DFT results

LAK run on iron(III) titanate (Cmc21), +3% axial strain in the [100] direction finished: net moment = 0.00 μB per atom
DFT (r2SCAN) run on manganese(II) selenate (Cmcm) (remark: not the ground state) finished: largest spin moment on one atom = 4.104 μB [experiment: ordered moment 4.76 μB (α, NiSO4 type, for Mn, 5 K, neutron diffraction)]
PET-OMat-S (machine-learned potential) run on ordered Sn0.125Si0.875 (R3), at p = 4.5 GPa (remark: without LO-TO splitting) finished: top optical phonon = 492 cm⁻¹
DFT-PBEsol run on wurtzite AlN (P63mc) finished: shear modulus (Hill average) = 119.3 GPa, Young's modulus (Hill average) = 298.9 GPa, elastic constant C11 = 379.7 GPa, elastic constant C12 = 137.2 GPa, elastic constant C13 = 107.3 GPa [experiment: shear modulus 131 GPa (ceramic, average over several tests, plate impact tests), Young's modulus 320 GPa (ceramic, 170 W/m/K grade substrate), C11 410 GPa, C12 149 GPa, C13 100 GPa]
HSEsol run on ordered In0.5Ga0.5Te (I4/mcm), pressure: 4 GPa, input structure: I4/mcm finished: calculated band gap = 0.00 eV
DFT-PBE run on CrPI (P-6m2) finished: net moment = 0.84 μB per atom
rSCAN run on WMoSe2Te2 (P-6m2), +0.75% biaxial strain in the (0001) plane finished: calculated smallest direct gap = 0.291 eV
DFT-PBEsol run on InGaP2 (P-4m2), on the lattice of InGaAs2 (remark: without LO-TO splitting) finished: top optical phonon = 291 cm⁻¹ [experiment: unstrained InGaP2 (alloy, F-43m): highest zone-centre phonon 372 cm⁻¹ (infrared transmission)]